Compound  Space group  Case  measured  Theory  Remark  Result
MoO3  P6/mmm  -  MoO3 (Pnma): volume = 12.69 Å³/atom (diffraction)  TM  -  volume 10.8 Å³/atom
beta-Li3N  P63/mmc  [11-20], [1-100] shear strain component = +4.5%  -  r2SCAN  -  directional harmonic mean hole mass ⟨1/mh*⟩⁻¹ 1.121 m₀; strain energy per atom 2.013 meV/atom; τ 1.948 GPa
LuAl2CNO  R-3m  -  -  PBEsol  doubtful: the gap is so narrow that the bands may be inverted  directional harmonic mean hole mass ⟨1/mh*⟩⁻¹ 0.433 m₀
BeZnSi2As4  I-42m  -  -  HSE06  -  calculated band-gap energy 1.17 eV
rock-salt SnSe  Fm-3m  started as Pmmn  SnSe (orthorhombic distorted rock salt, Pnma): Debye temperature = 188 K (300 K)  r²SCAN+rVV10  -  Debye temperature (elastic) 257.3 K
SrPb2Hf3O9  Cmmm  -  -  HSE06  -  unit cell dimension a 5.811 Å; lattice constant b 17.46 Å; c-axis length 4.108 Å; density ρ 9.416 g/cm^3; average nearest-neighbor distance 2.205 Å
SrO6Br2  C2/c  -  -  HSE06  doubtful  me* 1.14 m₀
AuCuBi2O2Se2  P-4m2  -  -  PBEsol  -  lowest q = 0 optical phonon frequency ν_opt (minus sign if imaginary) -62.39 cm-1
Ir3Sn7  Im-3m  -  -  WC  -  average DOS within approximately ±0.4 eV of the Fermi level 0.316 states/eV per atom
Cs2PbZn2S4  C2/m  +1.6% biaxial strain in the (001) plane  -  PBEsol  -  calculated lowest direct bandgap 1.701 eV
Cd5NiO6  P31m  -  -  HSE06  doubtful: the run may have ended in a false, metastable or unconverged electronic or spin state  net spin moment 0.19 μB/atom
Fe2PtAl3  P4/mmm  -1% uniaxial strain parallel to [100]  -  r2SCAN  -  average DOS within approximately ±0.2 eV of the Fermi level 0.559 states/eV per atom; spin polarization near the Fermi level -50.67 %; highest spin moment of any atom 0.318 μ_B
NaLaRu2O6  P4/mmm  -  -  PBEsol  -  average DOS within approximately ±0.2 eV of the Fermi level 0.685 states/eV per atom; spin polarization near the Fermi level 7.35 %; highest spin moment of any atom 0.217 μ_B
ordered Si0.5Ge2.5N4  Pm  [001], [010] shear strain component = +3.6%  -  evGW0@r²SCAN  -  calculated lowest direct bandgap 4.818 eV
AgAu3Al4O8  R-3m  -  -  r²SCAN+D4  -  me* 0.64 m₀
Zn4AlGaO7  P63/mmc  -  -  HSE06  -  calculated lowest direct bandgap 3.036 eV